Computed values

Compound  Space group  System  lab value  Method  Remark  Result
La₂Au₃Sb  Pmm2, no. 25  -0.5% biaxial strain in the (001) plane  -  DFT (PBE)  -  atomic volume 25.9 Å^3/atom
Ti4N4Cl3Br  -  sheet  -  DFT (PBEsol)  -  mean 2D Young's modulus 155.9 N/m
Hf2Pt2Se3S5  -  sheet, +0.75% biaxial strain in its plane  -  PET-MAD-S 1.6+D3(BJ) (machine-learned potential)  -  E_strained − E_unstrained 0.767 meV per atom; mean in-plane stress (σ_xx + σ_yy)/2 (negative in compression) 0.443 N/m
W₃MoSe₈  P6̄m2, no. 187  -  -  HSE06 hybrid DFT  -  theoretical direct band gap 1.734 eV
InAlN2  P3m1  +1% biaxial strain in the (0001) plane  Al0.5In0.5N (alloy, wurtzite, P63mc): optical gap 2.56 eV (film, sputtered on sapphire, degenerate n-type 10^20-10^21 cm-3, Burstein-Moss shifted)  GW (G₀W₀@PBE)  -  theoretical direct band gap 1.535 eV
Mn₂PCl  P4mm, no. 99  on the lattice of Mn2AsCl  -  rev-vdW-DF2  -  largest local spin magnetic moment μ_spin 3.440 Bohr magnetons
RuCo₂Cu  Cm, no. 8  -  -  DFT (PBE)  -  atomic volume 12.0 Å^3/atom
Al6As2PSb3  Cm  +2.25% shear strain between [100] and [010]  -  DFT (PBEsol)  -  harmonic mean of the directional hole effective masses 0.204 m₀; E_strained − E_unstrained 1.477 meV per atom; shear stress component 0.823 GPa
VPt₂Se₄Te₂  P3̄m1, no. 164  -  -  r2SCAN+rVV10  -  N(E) within ~0.2 eV of E_F 0.473 states/eV per atom; DOS spin polarization near E_F 66.92 %; largest local spin magnetic moment μ_spin 1.842 Bohr magnetons
Cs₂Se  P6₃/mmc, no. 194  at 1 GPa  -  DFT-LDA  -  conduction-band effective mass 0.27 m₀
Fe₂CoNi  P4/mmm, no. 123  +1% biaxial strain in the (001) plane, other dimensions held  -  DFT-LDA  doubtful  net magnetization 1.21 μB/atom
In₃BN₄  Pm, no. 6  -  -  DFT (PBE)  -  atomic volume 13.3 Å^3/atom
CSi3  C2/m  -  -  DFT (PBE)  -  N(E) within ~0.2 eV of E_F 0.166 states/eV per atom
theta-Al₂O₃  -  +1.6% uniaxial strain along [010]  unstrained Al2O3 (α (sapphire), R-3c): band gap 8.8 eV  AM05  -  theoretical direct band gap 5.003 eV
KNbO₃  P4mm, no. 99  +1.5% biaxial strain in the (001) plane  unstrained KNbO3 (P4mm): volume 12.98 Å³/atom (diffraction)  DFT (PBE)  -  atomic volume 13.7 Å^3/atom
ScIn₂AlO₆  P6̄m2, no. 187  on the lattice of ScGa2AlO6  -  r2SCAN meta-GGA  doubtful  harmonic mean of the directional hole effective masses 2.448 m₀
LaB₆  Pm3̄m, no. 221  at 8 GPa  -  WC  -  theoretical bandgap 0.00 eV
PbAl₂HfO₆  P4/mmm, no. 123  -  -  TPSS  doubtful: it includes the strain energy of another functional's geometry  E_f -2.62 eV/atom
FeIr  R-3m  -3% biaxial strain in the (0001) plane  -  DFT (PBEsol)  -  largest local spin magnetic moment μ_spin 2.377 Bohr magnetons; E_strained − E_unstrained 53.21 meV per atom; mean in-plane stress σ_∥ (positive = tensile) -23.87 GPa
CuNi₂O₃  I4/mmm, no. 139  -  -  MACE-MPA-0 (machine-learned potential)  -  atomic volume 9.5 Å^3/atom
LuLaRu₆Si₄  P6/mmm, no. 191  at 3 GPa  -  r2SCAN meta-GGA  -  N(E) within ~0.4 eV of E_F 0.751 states/eV per atom
Fe₃Co₄Ni₅  P2/m, no. 10  -  -  MACE-MPA-0 (machine-learned potential)  -  E_f -0.04 eV/atom
4H-SiC  -  -1.5% biaxial strain in the (10-10) plane, other dimensions held  unstrained SiC (4H, P63mc): hole mass 1 m_e (density-of-states)  DFT (PBE)  -  harmonic mean of the directional hole effective masses 0.600 m₀
ZrGeC2  P63mc  at 6 GPa  -  HSE06 hybrid DFT  -  theoretical direct band gap 1.756 eV